Computed values

crystal	symmetry	functional	cell volume per atom [Å³/atom]	experiment
Sn₂Ni₂VSc	R3m	r2SCAN	17.5	-
rocksalt scandium(III) nitride	Fm-3m	HSE06	11.3	volume 10.94 Å³/atom (diffraction)
Pd₃ScLi₄	Immm	r2SCAN	15.2	-
Eu₃Si₆O₉N₄	P3	r2SCAN	13.0	-
Sr3Ga3TaSi2O14	P321	HSE06	13.3	volume 13.15 Å³/atom (diffraction)
Sc₃AsTe₂	C2/m	r2SCAN	23.8	-
theta-tantalum(III) nitride	P-6m2	r2SCAN	10.8	volume 10.78 Å³/atom (diffraction)
ZrY₂N₃	P-3m1	PBEsol	13.3	-
GaHo₃O₆	Cmc2₁	r²SCANh	12.9	volume 13.25 Å³/atom (diffraction)
Zn₅Se₄S	R3m	r²SCAN+rVV10	21.9	-
Hf₂PbBaO₆	Imm2	HSE06	14.5	-
TaLi₆KO₆	R-3m	HSE06	9.9	-
VF3	R-3c	r²SCAN+U	12.6	volume 12.95 Å³/atom (diffraction)
BeCd₄S₅	I-4	r2SCAN	22.6	-
Cu2ZnSiTe3S	Cm	r²SCANh	24.1	-
Hf₄CN	Cmmm	r²SCAN+rVV10	15.7	-